Simulation summary

HSE06 run on SnS [Pnma, no. 62], +2.4% uniaxial strain parallel to [001] finished: calculated direct band gap = 1.204 eV; vs lab value: unstrained SnS (orthorhombic puckered-layer (Pmcn), Pnma): smallest direct gap 1.28 eV (300 K, polarized reflection/transmission)
r2SCAN run on NaAg4Br5 [I4/mmm, no. 139], +1.6% isotropic strain within the (001) plane finished: calculated direct band gap = 2.743 eV
HSE06 run on Zn2Cd3SSe4 [Imm2, no. 44], +1.5% isotropic strain within the (001) plane finished: calculated direct band gap = 1.772 eV, energy relative to the unstrained structure = 2.065 meV per atom, average in-plane stress (tensile positive) = 0.845 GPa
HSE06 run on Mg3SnSe4 [I-42m, no. 121] finished: calculated direct band gap = 2.380 eV
TASK run on Sb2S2Te [R-3m, no. 166] finished: calculated direct band gap = 1.349 eV
optB86b-vdW run on RbK2F3 [Immm, no. 71] finished: calculated direct band gap = 5.188 eV
HSE06 run on Zn2TiO4 [Fd-3m, no. 227] finished: calculated direct band gap = 5.332 eV; vs lab value: optical gap 3.44 eV (cubic inverse spinel, direct Tauc plot, phase assigned within multiphase powder, diffuse reflectance Tauc plot)
PBEsol+U run on Mg2CdZnO4 [P-4m2] finished: calculated direct band gap = 1.486 eV
HSE06 run on SrAgI2Br [C2, no. 5] finished: calculated direct band gap = 3.828 eV, hole effective mass (harmonic mean over directions) = 1.635 m_0, Voigt–Reuss–Hill shear modulus = 7.39 GPa, Young's modulus E in the Hill approximation = 19.73 GPa, ν_VRH = 0.334, aggregate compressional wave velocity VP = 2.503 km/s
HSE06 run on BePbPAs [I212121, no. 24] finished: calculated direct band gap = 0.578 eV
LDA run on Ga2AlNP2 [I-4m2], -1.5% uniaxial strain along [001] finished: calculated direct band gap = 0.741 eV
PBEsol+U run on Zn2InNO2 [Cmc21] finished: calculated direct band gap = 0.808 eV